r²SCAN run on InSbTe2 (R-3m) finished: volume = 32.1 Å³ per atom
r²SCAN run on Sr3CdZn5O9 (Cc) finished: largest longitudinal piezoelectric stress coefficient = 1.46 C/m², largest longitudinal piezoelectric strain coefficient = 23.4 pC/N, largest longitudinal piezoelectric voltage coefficient = 150.8 mV m/N, largest piezoelectric shear coefficient = 33.4 pC/N, hydrostatic piezoelectric coefficient = 2.5 pC/N, largest coupling of a longitudinal thickness vibration = 12.6 %
r2SCAN, with a core hole run on PbAu4 (I4/m), element: Au finished: mean Au 4f7/2 binding energy with a core hole = 84.01 eV, range of the Au 4f7/2 binding energies over the sites = 0.00 eV
HSE06 run on Hg2GeSe4 (I-4) finished: calculated least direct gap = 1.24 eV [expt.: optical gap 1.17 eV (at an unstated temperature, by diffuse reflectance)]
r2SCAN, of the electrons alone, at long wavelengths run on Mg2SrRaS4 (Cm) finished: birefringence = 0.016, refractive index = 2.086
r²SCAN run on TaNbC2 (R-3m) finished: volume = 11.2 Å³ per atom
r²SCAN run on ZrCs2SeCl4 (P4mm) finished: energy above competing phases = 23 meV/atom
HSE06 run on AuCuNa4Sb2 (C2/m) finished: calculated band gap = 0.90 eV
r²SCAN run on Cd4AuRbAs2 (R-3m) finished: net moment = 0.00 μB per atom
r²SCAN run on AuCu2Li (P4/nmm) finished: energy of formation = -0.17 eV per atom
r²SCAN run on CaRbI3 (Pnma) finished: density = 3.84 g/cm³, energy above competing phases = 10 meV/atom, cohesive energy = 3.14 eV/atom
r²SCAN run on RhLaH3 (Pm-3m) finished: resistivity at 300 K = 18.1 μΩ cm